DFT results

TaNbTc2 in Fm-3m, no. 225
functional: LDA (VWN)
remark: doubtful
density of states within about 0.2 eV of the Fermi energy: 0.335 states/eV per atom

Mg7SeTe6 in R-3m, no. 166, neutral vacant Te site (site 2 of 3), 42-atom supercell, referenced to the pure elements
functional: RPBE
remark: doubtful: it includes the strain energy of another functional's geometry
defect formation enthalpy ΔH_f: 3.13 eV

magnesite (magnesium carbonate) in R-3c, no. 167, H-for-O substitution, site fraction 1/18
functional: GGA-PBEsol
substitution energy E_sub: 5.76 eV

AlBP2 in P-4m2
functional: mBJ
theoretical band gap E_g: 1.41 eV

NiCu2, (010) slab, around 7 Å in thickness
functional: GGA-PBEsol
remark: doubtful
density of states within about 0.2 eV of the Fermi energy: 0.813 states/eV per atom

Y2AlSi2 in C2/m, neutral Al-on-Y antisite, 35-atom cell
functional: GGA-PBE
density of states within about 0.4 eV of the Fermi energy: 0.433 states/eV per atom

MnSiSb2 in P3m1, no. 156, (11-20) face, 4.0 Å thick layer
functional: DFT-LDA
theoretical band gap E_g: 0.00 eV

Pd in Fm-3m, (111) surface, 6.7 Å film
functional: optB86b-vdW
remark: doubtful: it includes the strain energy of another functional's geometry
specific surface energy: 1.78 J/m^2
measured: Pd (fcc, Fm-3m): mean surface energy 2.1 J/m²

In3Ga5Sb8 in Pm, no. 6, neutral vacant Ga site (site 3 of 5), 32-atom supercell, referenced to the pure elements
functional: GGA-PBE
remark: doubtful
defect formation enthalpy ΔH_f: 1.93 eV

Fe6AsP2 in P-6, no. 174
functional: PET-OMat-S (machine-learned potential)
volume per atom: 11.4 Å³ per atom

SnGeSiN4 in P21/m, no. 11, (100) face, 14.2 Å thick layer
functional: GGA-PBE
ionization potential: 4.97 eV

HfMoN2 in P-6m2, (11-20) surface, 8.9 Å film
functional: PET-MAD-S 1.6 (machine-learned potential)
specific surface energy: 2.52 J/m^2

cesium hexafluorosilicate in Fm-3m, no. 225
functional: DFT-LDA
volume per atom: 17.8 Å³ per atom
measured: volume 19.52 Å³/atom (diffraction)

PtNiSi2 in Pmc21, (010) surface, 11.6 Å film
functional: GGA-PBE
density of states within about 0.2 eV of the Fermi energy: 0.488 states/eV per atom

AlIn3Ga2N6 in P1, no. 1
functional: LAK
remark: doubtful: it includes the strain energy of another functional's geometry
formation energy referenced to the P31m phases of AlIn5N6 and AlGa5N6: 18.13 meV atom⁻¹

CoAl2 in P-3m1, (11-20) surface, 5.5 Å film
functional: GGA-PBEsol
theoretical band gap E_g: 0.00 eV

LaScCo2Te2 in P-4m2
functional: SevenNet-0 (machine-learned potential)
formation energy referenced to the F-43m phases of ScCoTe and LaCoTe: 23.95 meV atom⁻¹

Ni2GaAs in Pmn21, no. 31, (100) face, 3.5 Å thick layer
functional: GGA-PBEsol
density of states within about 0.2 eV of the Fermi energy: 0.868 states/eV per atom

PZT 50/50 in Pmm2, no. 25
functional: MS2
remark: doubtful: it includes the strain energy of another functional's geometry
E_f: -2.54 eV atom⁻¹

MgCu2 in Fd-3m, no. 227, Ag-for-Cu substitution, site fraction 1/16
functional: GGA-PBE
lattice parameter along the a axis: 7.100 Å
mean dopant-site bond length (CN = 6): 2.602 Å
per-atom volume change ΔV/V_0: 2.233 %

iron trigallide in P42/mnm, no. 136, (001) face, 6.5 Å thick layer
functional: GGA-PBEsol
work function Φ: 4.41 eV

PbSnO2 in I-4m2, no. 119
functional: vdW-DF2
remark: doubtful: it includes the strain energy of another functional's geometry
E_f: -1.32 eV atom⁻¹

SnPtS2Se2 in C2/m, no. 12
functional: PBE+D3(BJ)
volume per atom: 21.2 Å³ per atom

Ge4Si3C in P3m1, Sn substituting for Ge (site 3 of 4), 1 in 16
functional: GFN1-xTB (tight binding)
remark: doubtful: the cells may differ in a second way, such as a distortion that only some of them made, so their differences needn't come from the stated change
density of states within about 0.4 eV of the Fermi energy: 0.184 states/eV per atom